crystal; space group; method; result; experiment
Na2Te2O5; C2/c; hybrid DFT (HSE06); "calculated smallest direct gap 4.11 eV; calculated SOC-corrected band gap 4.05 eV"; -
monoclinic TiGe2O6; C2/c, no. 15; hybrid DFT (HSE06); "calculated smallest direct gap 5.20 eV; calculated SOC-corrected band gap 5.13 eV"; -
BaTe2O6; Cmcm; hybrid DFT (HSE06); calculated smallest direct gap 3.97 eV; -
monoclinic ordered AgAlTe0.5Se1.5; C2, no. 5; HSEsol; "calculated smallest direct gap 2.11 eV; calculated SOC-corrected band gap 2.02 eV; calculated density 5.19 g/cc; signed distance to the hull of all other phases (positive above) 14 meV/atom"; -
monoclinic Sr2Mg(BO3)2; C2/m, no. 12; hybrid DFT (HSE06); "calculated smallest direct gap 6.52 eV; calculated SOC-corrected band gap 6.52 eV"; optical gap = 7.21 eV (single crystal, UV cut-off edge in transmission)
P2S7; P21/c; hybrid DFT (HSE06); calculated smallest direct gap 3.00 eV; -
orthorhombic NbSiO4; Amm2, no. 38; hybrid DFT (HSE06); "calculated smallest direct gap 2.24 eV; calculated SOC-corrected band gap 1.64 eV"; -
Sb(BF4)F4; Cmcm; r2SCAN+rVV10; calculated smallest direct gap 5.48 eV; -
rhombohedral ZnInAsSe; R3m, no. 160; hybrid DFT (HSE06); calculated smallest direct gap 1.02 eV; -
khibinskite (K2ZrSi2O7); -; hybrid DFT (HSE06); "calculated smallest direct gap 6.46 eV; calculated SOC-corrected band gap 6.46 eV"; -
orthorhombic LaGaO3; Pnma, no. 62; hybrid DFT (HSE06); calculated smallest direct gap 5.51 eV; band gap = 4.4 eV (orthorhombic perovskite)
monoclinic Sr4V4O11; C2, no. 5; hybrid DFT (HSE06); calculated smallest direct gap 2.76 eV; -
tetragonal NbBO4; I41/amd, no. 141; hybrid DFT (HSE06); "calculated smallest direct gap 4.31 eV; calculated SOC-corrected band gap 4.28 eV"; -
orthorhombic Zn2PtO4; Imma, no. 74; hybrid DFT (HSE06); "calculated smallest direct gap 2.75 eV; calculated SOC-corrected band gap 2.44 eV"; -
trigonal BiGeTe3; P-31m, no. 162; hybrid DFT (HSE06); calculated smallest direct gap 1.01 eV; -
orthorhombic Sb3AsS6; Pmc21, no. 26; hybrid DFT (HSE06); "calculated smallest direct gap 1.48 eV; calculated SOC-corrected band gap 1.43 eV"; -
tetragonal Ag2BeSiTe4; I-4, no. 82; HSEsol; "calculated smallest direct gap 1.88 eV; calculated SOC-corrected band gap 1.51 eV; calculated density 5.84 g/cc; signed distance to the hull of all other phases (positive above) -13 meV/atom"; -
monoclinic AgHgSe; C2/m, no. 12; hybrid DFT (HSE06); "calculated smallest direct gap 1.69 eV; calculated SOC-corrected band gap 1.13 eV"; -
rhombohedral Bi2Se2S; R-3m, no. 166; hybrid DFT (HSE06); "calculated smallest direct gap 0.66 eV; calculated SOC-corrected band gap 0.09 eV"; -
hexagonal LiTaO2; P63/mmc, no. 194; hybrid DFT (HSE06); "calculated smallest direct gap 2.72 eV; calculated density 9.66 g/cc; signed distance to the hull of all other phases (positive above) -30 meV/atom"; -
tetragonal AgCdInS3; I-42d, no. 122; hybrid DFT (HSE06); calculated smallest direct gap 1.61 eV; -
La4Ga2O9; P21/c; hybrid DFT (HSE06); "calculated smallest direct gap 5.37 eV; calculated density 5.70 g/cc; signed distance to the hull of all other phases (positive above) -20 meV/atom"; -
monoclinic ordered CuAlSe1.5S0.5; C2, no. 5; hybrid DFT (HSE06); calculated smallest direct gap 2.47 eV; -
barite-type BaMnO4; -; r2SCANh; "calculated smallest direct gap 1.29 eV; calculated SOC-corrected band gap 1.23 eV; calculated density 4.68 g/cc; signed distance to the hull of all other phases (positive above) 89 meV/atom"; density = 4.85 g/cm³ (298 K)